r²SCAN gives Rh3Be4 (R-3m, no. 166) a magnetic moment of 0.00 μB per atom.

In experiments on ZnSnAs2 (I-42d), the density is 5.53 g/cm³ (chalcopyrite, pycnometric). PBE gives chalcopyrite ZnSnAs2 (I-42d, no. 122) a density of 5.28 g/cm³, an energy above competing phases of -71 meV/atom, a cohesive energy of 2.74 eV/atom and a states at Fermi level of 0.00 per eV per atom.

Measurements on SnBr2 (Pnma) find a density of 4.923 g/cm³ and a cohesive energy of 2.71 eV per atom (heats of formation). r2SCAN+rVV10 predicts that SnBr2 (C2/m, no. 12) has a density of 4.94 g/cm³, an energy above competing phases of 13 meV/atom and a cohesive energy of 2.96 eV/atom.

r²SCAN predicts that La8Sb3I8 (P-3m1, no. 164) has a largest atomic moment of 0.34 μB, a magnetisation of 0.03 T, a size of the spin polarisation at Fermi level of 12 % and a lead of parallel spins over the best other order of 0.0 meV per magnetic atom.

PBE gives V4FeP3 (P6322, no. 182) a volume of 12.2 Å³ per atom.

r²SCAN predicts that ilmenite-type ZnTiO3 (R-3) has an electronic permittivity by r2SCAN of 5.32.

In the lab, BPO4 (P3121) shows a volume of 9.48 Å³/atom (diffraction). HSE06 gives quartz-type BPO4 (P3121, no. 152) a volume of 9.7 Å³ per atom.

r²SCAN predicts that YIn (P4/mmm, no. 123) (no spin) has a bulk modulus of 62 GPa.

r2SCAN+U+rVV10 gives CsW2F7 (P4/mmm) a magnetic moment of 0.00 μB per atom.

HSE06 predicts that La2UN2 (P-3m1, no. 164) has a largest atomic moment of 1.59 μB and a magnetisation of 0.01 T.

r2SCAN+rVV10 predicts that ZnAlSbTe (R3m, no. 160) has a shear modulus of 29 GPa and a Young's modulus of 73 GPa.

r²SCAN gives TbIrBi (P63mc) a density of 13.44 g/cm³, an energy above competing phases of 178 meV/atom and a states at Fermi level of 0.67 per eV per atom.

r2SCAN+U gives Sr2FeAlO6 (Fm-3m, no. 225) a magnetic moment of 0.00 μB per atom.

r²SCAN predicts that CaCuF4 (I4/mcm, no. 140) has a spin polarisation of a current along its best direction of 0.0 %, a largest altermagnetic splitting of 0.00 eV, a mean altermagnetic splitting of 0.000 eV and a lead of the best altermagnetic order over the best other of -1.8 meV per magnetic atom.

r²SCAN gives Ca2CrReO6 (Fm-3m, no. 225) a formation energy of -2.53 eV per atom.

r2SCAN+U+rVV10 gives MoOCl4 (I4, no. 79) (no spin) a volume of 23.0 Å³ per atom.

r²SCAN gives NaWN2 (P63/mmc, no. 194) a density of 8.87 g/cm³, an energy above competing phases of 51 meV/atom, a cohesive energy of 5.19 eV/atom and a states at Fermi level of 0.35 per eV per atom.

r2SCAN+U predicts that CaCo3O6 (P-6, no. 174) has a density of 5.60 g/cm³ and an energy above competing phases of 119 meV/atom.

r2SCAN+U predicts that PbMn15O16 (I-42m, no. 121) has a formation energy of -1.90 eV per atom.

Experimentally, EuTiO3 (Pm-3m) has a volume of 11.91 Å³/atom (diffraction). HSE06 gives EuTiO3 (I4/mcm) a volume of 11.8 Å³ per atom.

r²SCAN gives Ta2NiC2 (I4/mmm, no. 139) a formation energy of -0.59 eV per atom.

r2SCAN+U gives KNiInF6 (P312, no. 149) a volume of 16.2 Å³ per atom.

r²SCAN predicts that Pd3Bi (I4/mmm, no. 139) has a density of 12.68 g/cm³, a cohesive energy of 3.88 eV/atom and a states at Fermi level of 0.36 per eV per atom.

rev-vdW-DF2 predicts that GeH2Br2 (P21, no. 4) has a density of 3.52 g/cm³.

Experimentally, Ca2NiWO6 (P21/c) has a volume of 11.50 Å³/atom (diffraction). r²SCAN predicts that double perovskite Ca2NiWO6 has a volume of 11.4 Å³ per atom.

r²SCAN predicts that SrAg6O8 (C2/m, no. 12) has a volume of 15.0 Å³ per atom.

r²SCAN predicts that Li5GeN3 (Imm2, no. 44) has a formation energy of -0.61 eV per atom.

PBE gives KBF4 (F-43m, no. 216) a calculated band gap of 6.96 eV.

HSEsol predicts that KCdP (P-6m2, no. 187) has a volume of 27.6 Å³ per atom.

r²SCAN predicts that LuMnRu2 (Fm-3m, no. 225) has a density of 11.36 g/cm³, an energy above competing phases of 140 meV/atom, a cohesive energy of 5.21 eV/atom and a states at Fermi level of 0.75 per eV per atom.

r2SCAN+rVV10 predicts that CsZnAs (P63/mmc, no. 194) has a Debye mean of the sound speeds of 2.39 km/s, a highest sound speed in any direction of 4.23 km/s, a lowest sound speed in any direction of 1.80 km/s, an acoustic impedance of a polycrystal of 18.5 MRayl and a least lattice thermal conductivity at 300 K by Cahill's model of 0.45 W/(m K).

rev-vdW-DF2 gives PdPtI4 (P21, no. 4) a calculated band gap of 0.64 eV.